Calculations on W3VS8 (space group Imm2, no. 44) with PBE+D3(BJ) yield a lattice parameter a of 3.151 Å, a lattice parameter b of 23.84 Å, a unit-cell parameter c of 5.463 Å, a volumetric mass density of 6.950 g cm⁻³, an average distance from each atom to its closest neighbor of 2.381 Å and a min. W–1NN distance of 2.382 Å.
Calculations on 4H-SiC (space group P63mc) (+2% biaxial strain in the (0001) plane) with PBE yield a lowest optical phonon frequency at Γ (imaginary shown as negative) of 190.6 cm^-1 and a relative permittivity εr (electronic contribution, averaged over directions) of 7.229. When unstrained SiC (4-layer polytype, P63mc) is measured, the electronic permittivity is 6.78 (along c, fit to measured refractive indices).
Calculations on IrCoSi2 (space group P4/mmm, no. 123) with PBE yield a D(E) averaged from about 0.2 eV below to about 0.2 eV above EF of 0.776 states/eV per atom, an average Fermi velocity of 3.100 10⁵ m/s, a Hill shear modulus of 48.49 GPa, a Hill-averaged Young's modulus of 136.0 GPa, an elastic stiffness coefficient c11 of 255.1 GPa and an elastic stiffness coefficient c12 of 223.2 GPa.
Calculations on K2SrV2O7 (space group I4/mmm, no. 139) with PBE+U yield a maximum site-projected spin moment of 0.000 μB.